Simulation summary

HSE06@PBE run on ordered Si0.5Sn0.5 (F-43m), (110) facet, 10.7 Å film, hydrogen-capped finished: computed smallest direct gap = 1.633 eV
HSE06@PBE run on ordered Ga0.5Al0.5N (P3m1), (11-20) facet, 9.4 Å film finished: computed smallest direct gap = 3.614 eV
HSE06 run on CsI3 (Pnma) finished: computed smallest direct gap = 2.842 eV [expt.: band gap = 1.79 eV (single crystal)]
HSE06 run on Si3GeSn2 (P3m1), (11-20) facet, 4.2 Å film, hydrogen-capped finished: computed smallest direct gap = 2.686 eV
WC run on ordered Ge0.5Si0.5O2 (Cmmm), (010) facet, 9.2 Å film finished: computed smallest direct gap = 2.163 eV
r²SCAN+D4 run on ordered Sb2Se1.5Te1.5 (C2/m), freestanding sheet, 2 layers finished: computed smallest direct gap = 0.552 eV
LDA run on antifluorite dimagnesium germanide, (111) facet, 7.4 Å film finished: computed smallest direct gap = 0.626 eV [expt.: bulk Mg2Ge (fluorite, Fm-3m): smallest direct gap = 1.6 eV (Γ15 to Γ1 transition, from optical spectra)]
LDA run on Cd2SSe (P3m1), (11-20) surface, 4.2 Å film finished: computed smallest direct gap = 2.277 eV
HSE06@PBE run on zinc-blende boron monophosphide (F-43m), (110) facet, 9.6 Å film finished: computed smallest direct gap = 2.331 eV [expt.: BP (F-43m): smallest direct gap = 4.25 eV (film, photo- and electroreflectance)]
HSE06@PBE run on NaH (Fm-3m) finished: computed smallest direct gap = 5.831 eV
LDA run on Mg6SiSn2 (Immm), (001) facet, 14.0 Å film (remark: doubtful: the gap is so narrow that the bands may be crossed or inverted) finished: computed smallest direct gap = 0.136 eV
r2SCAN run on Rb2ClI (P4/mmm), (110) surface, 14.6 Å film finished: computed smallest direct gap = 4.335 eV